Simulation summary

crystal; space group; measured; functional; remark; result
SnC2Si9; P3; -; MACE-MPA-0 (machine-learned potential); -; "single-crystal elastic constant C44 28.57 GPa; highest Γ-point phonon frequency of the simulation cell 528.6 1/cm; E_mix (ref. SnSi3 and CSi3, both P3) 25.87 meV atom⁻¹; Hill-averaged Poisson ratio 0.278; aggregate compressional wave velocity VP 6.031 km s⁻¹; transverse wave speed cT in a polycrystalline solid 3.342 km s⁻¹"
trigonal Zn2SeTe; No. 156; -; GGA-PBEsol; -; single-crystal elastic constant C44 20.85 GPa
tetragonal YSc4N5; No. 87; -; GGA-PBE; -; "single-crystal elastic constant C44 150.6 GPa; Hill-averaged Poisson ratio 0.195; aggregate compressional wave velocity VP 9.047 km s⁻¹; transverse wave speed cT in a polycrystalline solid 5.569 km s⁻¹; ΘD (elastic) 794.6 K"
trigonal Ca2PbF6; No. 164; -; SevenNet-0 (machine-learned potential); -; single-crystal elastic constant C44 37.81 GPa
trigonal Cd2HgS2Se; No. 156; -; Stillinger-Weber (force field); -; single-crystal elastic constant C44 29.15 GPa
Sn8Ge4Pb3Si; P3m1; -; PET-OMAD-S (machine-learned potential); -; "single-crystal elastic constant C44 15.54 GPa; highest Γ-point phonon frequency of the simulation cell 301.4 1/cm; E_mix (ref. Sn2GeSi and Sn2GePb, both P3m1) -4.328 meV atom⁻¹; Hill-averaged Poisson ratio 0.316; aggregate compressional wave velocity VP 3.285 km s⁻¹; transverse wave speed cT in a polycrystalline solid 1.704 km s⁻¹"
rhombohedral Fe2CoPt3Ni2; No. 160; -; EAM (force field); -; "single-crystal elastic constant C44 50.74 GPa; highest Γ-point phonon frequency of the simulation cell 286.3 1/cm"
rhombohedral Pd3Ni4; No. 166; -; SevenNet-l3i5 (machine-learned potential); -; "single-crystal elastic constant C44 49.44 GPa; Hill-averaged Poisson ratio 0.344"
rhombohedral Ga5P2As2Sb; No. 160; -; GGA-PBE; -; "single-crystal elastic constant C44 34.22 GPa; Hill-averaged Poisson ratio 0.380; calculated Vickers hardness (empirical relation) 2.398 GPa; aggregate compressional wave velocity VP 4.147 km s⁻¹; transverse wave speed cT in a polycrystalline solid 1.825 km s⁻¹; ΘD (elastic) 213.4 K"
trigonal B2NP; No. 156; -; PET-OMAD-S (machine-learned potential); -; "single-crystal elastic constant C44 157.3 GPa; Hill-averaged Poisson ratio 0.198; calculated Vickers hardness (empirical relation) 24.38 GPa; aggregate compressional wave velocity VP 11.60 km s⁻¹; transverse wave speed cT in a polycrystalline solid 7.118 km s⁻¹; ΘD (elastic) 1138 K"
tetragonal Sc2InN3; No. 139; -; r²SCAN; -; single-crystal elastic constant C44 150.0 GPa
trigonal Cd2PI; No. 156; -; PET-MAD-S 1.6 (machine-learned potential); -; single-crystal elastic constant C44 3.81 GPa
corundum-type In2O3; R-3c; -; PBEsol+D3(BJ); -; "single-crystal elastic constant C44 58.90 GPa; Hill-averaged Poisson ratio 0.331; aggregate compressional wave velocity VP 5.792 km s⁻¹; transverse wave speed cT in a polycrystalline solid 2.908 km s⁻¹; ΘD (elastic) 414.9 K"
rhombohedral CdZnSnGeO6; No. 146; -; GGA-PBE; -; "single-crystal elastic constant C44 22.21 GPa; highest Γ-point phonon frequency of the simulation cell 622.0 1/cm; Hill-averaged Poisson ratio 0.295; aggregate compressional wave velocity VP 4.783 km s⁻¹; transverse wave speed cT in a polycrystalline solid 2.578 km s⁻¹; ΘD (elastic) 367.4 K"
rhombohedral ScAlO3; No. 161; "ScAlO3 (Pnma): longitudinal speed of sound = 9.25 km/s (polycrystal, bulk density 4.15 g/cm3); ScAlO3 (perovskite, Pnma): transverse speed of sound = 5.72 km/s (isotropic aggregate value)"; rigid-ion Morse (force field); -; "single-crystal elastic constant C44 95.59 GPa; Hill-averaged Poisson ratio 0.285; aggregate compressional wave velocity VP 9.433 km s⁻¹; transverse wave speed cT in a polycrystalline solid 5.173 km s⁻¹; ΘD (elastic) 795.9 K"
tetragonal Hf4TiN5; No. 139; -; PET-MAD-S 1.6 (machine-learned potential); -; "single-crystal elastic constant C44 94.12 GPa; Hill-averaged Poisson ratio 0.260; aggregate compressional wave velocity VP 5.759 km s⁻¹; transverse wave speed cT in a polycrystalline solid 3.279 km s⁻¹; ΘD (elastic) 483.6 K"
hexagonal TaCrN2; No. 174; -; SevenNet-0 (machine-learned potential); -; "single-crystal elastic constant C44 21.97 GPa; highest Γ-point phonon frequency of the simulation cell 661.4 1/cm"
TaNbRu2; P4/mmm; -; PET-OMat-S (machine-learned potential); -; single-crystal elastic constant C44 68.56 GPa
rhombohedral Cd5S2SeTe2; No. 160; -; PET-MAD-S 1.6 (machine-learned potential); -; "single-crystal elastic constant C44 13.70 GPa; Hill-averaged Poisson ratio 0.347; aggregate compressional wave velocity VP 3.536 km s⁻¹; transverse wave speed cT in a polycrystalline solid 1.710 km s⁻¹; ΘD (elastic) 184.6 K"
rhombohedral Al8AsP3Sb4; No. 160; -; MACE-MPA-0 (machine-learned potential); -; "single-crystal elastic constant C44 26.62 GPa; highest Γ-point phonon frequency of the simulation cell 397.2 1/cm; E_mix (ref. Al2AsSb and Al2PSb, both R3m) 0.271 meV atom⁻¹"
rhombohedral Na2TaAsO6; No. 148; -; MACE-MPA-0 (machine-learned potential); -; single-crystal elastic constant C44 26.33 GPa
rhombohedral MgZnGe2O6; No. 146; -; rigid-ion Morse (force field); -; "single-crystal elastic constant C44 60.00 GPa; highest Γ-point phonon frequency of the simulation cell 865.0 1/cm; Hill-averaged Poisson ratio 0.295; aggregate compressional wave velocity VP 7.433 km s⁻¹; transverse wave speed cT in a polycrystalline solid 4.005 km s⁻¹; ΘD (elastic) 621.5 K"
hexagonal Hf3Fe3PbGe2; No. 189; -; SevenNet-0 (machine-learned potential); -; "single-crystal elastic constant C44 49.80 GPa; highest Γ-point phonon frequency of the simulation cell 235.5 1/cm; Hill-averaged Poisson ratio 0.332; aggregate compressional wave velocity VP 3.625 km s⁻¹; transverse wave speed cT in a polycrystalline solid 1.820 km s⁻¹; ΘD (elastic) 238.5 K"
scheelite CaWO4; -; C44 = 33.5 GPa (tetragonal, single crystal, 298 K), Poisson's ratio = 0.29, longitudinal speed of sound = 4.697 km/s (tetragonal, 293 K, Hill average of measured adiabatic single-crystal elastic constants), transverse speed of sound = 2.465 km/s (tetragonal, 295 K, Hill average of single-crystal elastic constants), Debye temperature = 348.1 K (tetragonal, 295 K, from elastic constants, Hill average of single-crystal elastic constants); PET-OMat-S (machine-learned potential); -; "single-crystal elastic constant C44 22.18 GPa; Hill-averaged Poisson ratio 0.387; aggregate compressional wave velocity VP 4.071 km s⁻¹; transverse wave speed cT in a polycrystalline solid 1.748 km s⁻¹; ΘD (elastic) 246.6 K"
tetragonal Ge5SiN8; No. 82; -; SevenNet-0 (machine-learned potential); -; "single-crystal elastic constant C44 135.0 GPa; Hill-averaged Poisson ratio 0.279; calculated Vickers hardness (empirical relation) 14.63 GPa"
rhombohedral InScGa2O6; No. 146; -; MACE-MPA-0 (machine-learned potential); -; "single-crystal elastic constant C44 69.89 GPa; highest Γ-point phonon frequency of the simulation cell 626.2 1/cm; E_mix (ref. InGa3O6 and InSc3O6, both R3) 13.45 meV atom⁻¹; Hill-averaged Poisson ratio 0.319; aggregate compressional wave velocity VP 6.845 km s⁻¹; transverse wave speed cT in a polycrystalline solid 3.531 km s⁻¹"
chalcopyrite BeSiAs2; No. 122; -; r²SCAN; -; "single-crystal elastic constant C44 77.35 GPa; Hill-averaged Poisson ratio 0.200; aggregate compressional wave velocity VP 6.440 km s⁻¹; transverse wave speed cT in a polycrystalline solid 3.944 km s⁻¹; ΘD (elastic) 485.6 K"
tetragonal SrCaF4; No. 123; -; r²SCAN; -; single-crystal elastic constant C44 31.91 GPa
brucite H2MgO2; P-3m1; C44 = 21.7 GPa (brucite, trigonal, single crystal, 300 K, Brillouin scattering); MACE-MPA-0+D3(BJ) (machine-learned potential); -; "single-crystal elastic constant C44 33.72 GPa; Hill-averaged Poisson ratio 0.210"
trigonal Hf2TiC3; No. 164; -; PET-OMat-S (machine-learned potential); -; single-crystal elastic constant C44 169.9 GPa
trigonal MgHg3SO3; No. 156; -; GGA-PBEsol; doubtful; "single-crystal elastic constant C44 2.10 GPa; Hill-averaged Poisson ratio 0.467"
rhombohedral NaLiTaNbO6; No. 146; -; MACE-MPA-0 (machine-learned potential); -; "single-crystal elastic constant C44 20.21 GPa; highest Γ-point phonon frequency of the simulation cell 769.6 1/cm; E_mix (ref. NaLiNb2O6 and NaLiTa2O6, both R3) -2.263 meV atom⁻¹; Hill-averaged Poisson ratio 0.291; aggregate compressional wave velocity VP 4.811 km s⁻¹; transverse wave speed cT in a polycrystalline solid 2.612 km s⁻¹"